crystal, space group, system, functional, remark, result, experiment
trigonal Al2NP, No. 156, biaxially strained by +0.75% in the (0001) plane, PBE, -, calculated band gap 0.00 eV, -
orthorhombic BaSrZr2O6, No. 38, biaxially strained by -1.5% in the (100) plane, HSE06@PBE, -, calculated band gap 5.10 eV, -
monoclinic Li6F5Br, No. 10, pressure: 4 GPa, rev-vdW-DF2, doubtful, hole mass (harmonic mean over directions) 0.561 m_e, -
Ba2ZrTiO6, P4mm, +2% uniaxial strain along [100], GW (G0W0 from PBE), -, calculated band gap 4.02 eV, "unstrained Ba2ZrTiO6 (alloy, Pm-3m): band gap 3.3 eV (diffuse reflectance)"